Simulation summary

[r2SCAN] Co₄Ga₃Ge (space group R3̄m): magnetization M = 0.29 Bohr magnetons per atom
[PBEsol] TiTaO₄ (space group I4̄m2), -0.8% biaxial strain in the (001) plane: magnetization M = 0.12 Bohr magnetons per atom
[r2SCAN] Fe₂PdNi₆ (space group C2/m): magnetization M = 1.18 Bohr magnetons per atom
[SOGGA] Mn₆Si₃Ge (space group R3m), at 3 GPa: magnetization M = 0.58 Bohr magnetons per atom
[PBEsol] PuSi (space group F4̄3m) (remark: not the ground state): magnetization M = 2.52 Bohr magnetons per atom [experimental value: PuSi (Pnma): saturation moment per atom = 0.165 μB (saturation magnetisation)]
[MS1] Cs₅CoSeO₂ (space group P4/mmm): magnetization M = 0.22 Bohr magnetons per atom
[PBEsol+SOC] Sc₂CrPd₉ (space group P4/mmm): magnetization M = 0.18 Bohr magnetons per atom
[PBEsol+U+SOC] Li₂UO₃ (space group C2/m): magnetization M = 0.27 Bohr magnetons per atom
[HISS] NaAc₂FeSe₆ (space group Fm3̄m): magnetization M = 0.35 Bohr magnetons per atom
[LDA (VWN)] Co₆PtNi (space group Pmm2): magnetization M = 1.34 Bohr magnetons per atom
[AM05] MnB₄ (space group Pnnm): magnetization M = 0.10 Bohr magnetons per atom
[PBEsol] MnO (space group R-3m), -2.4% biaxial strain in the (0001) plane: magnetization M = 0.00 Bohr magnetons per atom
[PBEsol] Ruddlesden–Popper Sr₄Cr₃O₁₀, +0.8% biaxial strain in the (001) plane (remark: not the ground state): magnetization M = 0.35 Bohr magnetons per atom
[PBEsol] La2NiSnO6 (space group P4/mmm), at 1.5 GPa: magnetization M = 0.05 Bohr magnetons per atom
[LDA] TiVS2Se2 (space group P-3m1), on the lattice of HfVS2Se2: magnetization M = 0.09 Bohr magnetons per atom
[PBEsol] CuMoO₄ (space group P4/nbm): magnetization M = 0.16 Bohr magnetons per atom
[r2SCAN] Ta₂Fe₃Ni₄ (space group C2/m), on the lattice of V2Fe3Ni4: magnetization M = 0.76 Bohr magnetons per atom
[HSE06] FeCo3N (space group Pm-3m), +2.4% uniaxial strain along [110], other dimensions held: magnetization M = 1.60 Bohr magnetons per atom
[mBEEF] Ti₂VS₂Se₄ (space group P3m1), on the lattice of Nb2VS2Se4: magnetization M = 0.11 Bohr magnetons per atom
[PBEsol+SOC] RuFe2ZnC (space group P4/mmm), +1.2% uniaxial strain along [001]: magnetization M = 0.77 Bohr magnetons per atom
[PBEsol] Os₄FeGa₅ (space group P4/mmm): magnetization M = 0.10 Bohr magnetons per atom
[LDA] Ca₂MnO₃ (space group Immm), +2.4% uniaxial strain along [010]: magnetization M = 0.00 Bohr magnetons per atom
[HSE06] GdCoPbSi₂ (space group Fmm2): magnetization M = 1.40 Bohr magnetons per atom
[HSE12s] TiCoNi₂Ge₂ (space group P4mm): magnetization M = 0.62 Bohr magnetons per atom